Simulation summary

With HSE, we obtain for the (001) surface of GeSiO4 (space group P-421m) (11.2 Å film) a calculated smallest direct gap of 2.765 eV.
With r²SCAN, we obtain for the trigonal magnesium silicon nitride (11-20) surface (space group P3m1) (6.2 Å film) a calculated smallest direct gap of 2.256 eV. As measured, MgSiN2 (Pna21) has a smallest direct gap of 6.35 eV (film, optical transmittance).
Calculations on the wurtzite aluminum phosphide (11-20) surface (space group P63mc) (15.5 Å film) with DFT-LDA yield a calculated smallest direct gap of 1.859 eV. When bulk AlP (F-43m) is measured, the smallest direct gap is 3.6 eV (298 K, at zone centre).
With DFT-LDA, we obtain for 3R-molybdenum diselenide a calculated smallest direct gap of 1.538 eV. In the lab, MoSe2 (P63/mmc) shows a smallest direct gap of 1.47 eV (single crystal, optical absorption).
Calculations on the (001) surface of rock-salt NaCl (space group Fm-3m) (11.2 Å film) with DFT-LDA yield a calculated smallest direct gap of 4.841 eV. Measurements on bulk NaCl (NaCl structure, Fm-3m) find a band gap of 8.5 eV (approximate value).
With HSE, we obtain for the orthorhombic zinc metatitanate (010) surface (space group Pna21) (5.1 Å film) a calculated smallest direct gap of 4.593 eV. As measured, bulk ZnTiO3 (R-3) has a band gap of 3.06 eV.
Calculations on the (11-20) surface of GaAl2As3 (space group P3m1) (4.0 Å film) with HSE06@PBE yield a calculated smallest direct gap of 2.602 eV.
Calculations on the (11-20) surface of AlBN2 (space group R3m) (4.3 Å film) with rev-vdW-DF2 yield a calculated smallest direct gap of 1.074 eV.
With PBE0@PBE, we obtain for AgI (space group Fm-3m) a calculated smallest direct gap of 4.291 eV. In experiments on AgI (P63mc), the band gap is 2.8 eV.
Calculations on the tetragonal Ca3CdO4 (110) surface (space group P4/mmm) (11.9 Å film) with GGA-PBEsol yield a calculated smallest direct gap of 2.204 eV.
Calculations on the rhombohedral Pb3Sn2SSe4 (11-20) surface (space group R3m) (4.2 Å film) with HSE yield a calculated smallest direct gap of 1.894 eV.
Calculations on an ultrathin sheet of trigonal MoSeTe (space group P-3m1) (3 layers) with PBE0@PBE yield a calculated smallest direct gap of 2.466 eV.
With HSE, we obtain for the monoclinic YCN (010) surface (space group C2/m) (7.4 Å film) a calculated smallest direct gap of 1.140 eV.
Calculations on the trigonal B2AsSb (11-20) surface (space group P3m1) (7.1 Å film) with HSEsol yield a calculated smallest direct gap of 1.768 eV.
With HSE06@PBE, we obtain for the clinopyroxene magnesium metagermanate (001) surface (10.3 Å film) a calculated smallest direct gap of 3.909 eV. In experiments on bulk MgGeO3 (Pbca), the optical gap is 5.68 eV (polycrystal, 295 K, diffuse reflectance).
With vdW-DF-cx, we obtain for monoclinic ScAl5N6 (space group C2/m) a calculated smallest direct gap of 3.187 eV.